Simulation summary

Crystal  Space group  System  experimental value  Theory  Remark  Theoretical E_gap [eV]
Si₂CSn  Ama2  -  -  LAK  -  0.00
Cr₃Pb₃STe₅  Cm  -  -  TASK  -  0.00
cubic perovskite TlNiF₃  -  -  -  LDA  -  0.77
D019 Ni₃Sn  -  -  band gap = 0 eV (metallic, no gap)  HSE06  -  0.00
zirconium iron boride ZrFe₅B₂  Immm  non-spin-polarized  -  TM  -  0.00
1T-VTe₂  P3̄m1  -  -  HSEsol  -  0.00
MgVN2  R-3m  spins alternating (11-20) planes  -  PBEsol  -  0.00
Os-Sn compound OsSn₂  I4/mcm  -  -  PBEsol  -  0.00
CuAl2-type AgIn₂  -  uniaxial strain ε = +0.75% along [001]  unstrained AgIn2 (C16, I4/mcm): band gap = 0 eV (a metal, no gap)  PBEsol  -  0.00
Mg-Au-Zn compound Mg₂AuZn₃  R3̄m  -  -  OFR2  -  0.00
tantalum cobalt nickel silicide Ta₂Co₃NiSi₆  R3m  12 GPa  -  PBEsol  -  0.00
C₁₉H₁₄F₆N₂  P1̄  -  -  DD-RSH-CAM  -  4.67
C₄H₃N₃  Pc  1.5 GPa  -  HSE06+D3(BJ)  -  5.41
SrPdIrAl5  Imm2  -  -  r²SCAN+rVV10  -  0.00
C₁₀H₁₂As₂O₄  P1̄  -  -  DSH  -  6.50
sodium indium bromide NaIn₂Br₃  Immm  ordered, space group Imm2  -  LDA  -  1.59
YNiMn  Pmma  -  -  HISS  -  0.00
AgInS2  R-3m  at 16 GPa  AgInS2 (orthorhombic) at ambient pressure: band gap = 1.98 eV (bulk value)  vdW-DF2  -  0.00
K₂PdH₃Cl  Amm2  -  -  LMBJ  -  3.18
La-Rh-Hg compound La₂Rh₃Hg  R3̄m  -  -  HSE06  -  0.00
Sb2SSe2  P-3m1  on the lattice of In2SSe2  Sb2SSe2 (alloy, Pnma): band gap = 1.25 eV (nanostructure, optical absorption)  HSE12  -  0.25
lithium cadmium gallium sulfide LiCd₂GaS₄  I4̄  -  -  PBEsol  -  1.87
ZrPd2In  Fm-3m  -  band gap = 0 eV (Heusler, a metal, no gap)  HSE06  -  0.00
Na₃SbS₄  I4̄3m  -  -  HSE06  -  3.01
calcium scandium oxide CaSc₂O₄  Pnma  5 GPa  -  PBEsol  -  3.39
ScSeF  Pmmn  -  -  HSE06+D3  -  1.88
NaHg₂GaSe₃S  Cm  using the AgHg₂GaSe₃S cell parameters  -  GW (G0W0@HSE06)  -  1.62
magnesium mercury zinc telluride MgHgZn₂Te₄  Ama2  -  -  PBE0  -  2.18
Ti-Cu-Al compound TiCuAl₂  P4/mmm  using the TiPtAl₂ cell parameters  -  HSE06  -  0.00
cubic Mn₃B₇O₁₃Br boracite  -  120° magnetic order  -  PBEsol+U  -  3.56
SrIrGaO6  P312  -  -  HSE06  doubtful  0.67
RuW₃Ni₂Ag₂Al₈  Fmmm  using the RuW₃Ni₂Cu₂Al₈ cell parameters  -  LDA  -  0.00